Calculated properties

GLLB-SC predicts that orthorhombic GaAl$_2$N$_3$ in Imm2 (biaxial ε$_∥$ = +1%, (001) plane) has a theoretical smallest direct gap of 5.087 eV. Measurements on GaAl2N3 (alloy, P63mc) find a band gap of 4.87 eV (film, optical transmittance and reflectance).
GGA-PBEsol predicts that cubic ScAgCuIn in F$\bar{4}$3m has a formation energy of -0.33 eV/atom.